{"compound": "ZrSi₂CGe₂", "space_group": "P3m1", "method": "DFT (PBE)", "electronic density of states near the Fermi level (within about 0.2 eV) [states/eV per atom]": 0.466}
{"compound": "bcc Fe", "space_group": "Im3̄m", "observed": "ordered moment = 2.2 μB (bcc, for Fe, 0 K, neutron diffraction)", "method": "DFT (PBE)", "total density of states (TDOS) at E_F [states/eV per atom]": 0.947, "⟨v_F⟩ [10⁵ m/s]": 4.176, "degree of spin polarisation around E_F [%]": 48.75, "max. atomic spin moment m_s [μ_B]": 2.190}
{"compound": "PtPdSi", "space_group": "F4̄3m", "method": "DFT (PBEsol)", "remark": "without LO-TO splitting", "highest-frequency Γ mode without LO–TO splitting [cm^-1]": 333}
{"compound": "4H-ZnS", "system": "biaxially strained by -0.75% in the (0001) plane", "observed": "unstrained ZnS (phase not stated): hole mass = 0.58 m_e", "method": "r2SCAN meta-GGA", "harmonic average of the effective mass of holes over crystal directions [mₑ]": 0.477}
{"compound": "ordered PbSe₀.₅Te₀.₅", "space_group": "P4mm", "system": "under uniaxial strain of -1% in the [001] direction", "method": "r2SCAN meta-GGA", "lowest zone-center optical phonon frequency (negative if imaginary) [cm^-1]": -42.64}
{"compound": "W₂SbP₂", "space_group": "P6₃/mmc", "method": "rev-vdW-DF2", "electronic density of states near the Fermi level (within about 0.2 eV) [states/eV per atom]": 0.686}
{"compound": "ordered NiGa₀.₅Al₀.₅", "space_group": "P4/mmm", "method": "DFT (PBE)", "lattice parameter along the a axis [Å]": 4.091, "lattice parameter c [Å]": 2.928, "crystal density [g/cc]": 7.254, "mean NN distance [Å]": 2.515}
{"compound": "ordered AlP₀.₅As₀.₅", "space_group": "R3m", "system": "under uniaxial strain of -3% in the [0001] direction", "method": "DFT (PBEsol)", "static dielectric constant": 11.0}
{"compound": "Ta7Fe6", "space_group": "R-3m", "system": "+0.8% biaxial strain in the (0001) plane", "method": "EAM (force field)", "volume [A^3/atom]": 14.6}
{"compound": "La₄InSnSi₄", "space_group": "P4/m", "method": "DFT (PBE)", "electronic density of states near the Fermi level (within about 0.2 eV) [states/eV per atom]": 0.458}
{"compound": "InSe", "system": "sheet", "method": "DFT (PBE)", "electron affinity [eV]": 4.50}
{"compound": "β-Si3N4", "space_group": "P63/m", "system": "+1% uniaxial strain along [11-20]", "method": "GFN1-xTB (tight binding)", "E_strain [meV/atom]": 0.824, "uniaxial stress (+ tensile, − compressive) [GPa]": 2.340}
{"compound": "cubic Na₃SbS₄", "observed": "Na3SbS4 (P-421c): volume = 23.39 Å³/atom (diffraction)", "method": "PET-MAD-S 1.6 (machine-learned potential)", "volume [A^3/atom]": 22.9}
{"compound": "Zn2NBr", "space_group": "Pnma", "system": "+2.4% biaxial strain in the (100) plane, other dimensions held", "method": "DFT (PBE)", "mean NN distance [Å]": 2.109, "shortest bond length from N to its first coordination sphere [Å]": 1.913, "first-shell N bond distance (max.) [Å]": 1.965}
{"compound": "AlGaO₃", "space_group": "R3c", "method": "DFT (PBEsol)", "crystal density [g/cc]": 5.272, "mean NN distance [Å]": 1.885, "lattice parameter along the a axis [Å]": 4.890, "lattice parameter c [Å]": 13.20, "mean distance between the gallium site and the 6 closest atoms [Å]": 2.005}
{"compound": "MnRh", "space_group": "Pm3̄m", "method": "r²SCAN+rVV10", "calculated E_g [eV]": 0.00}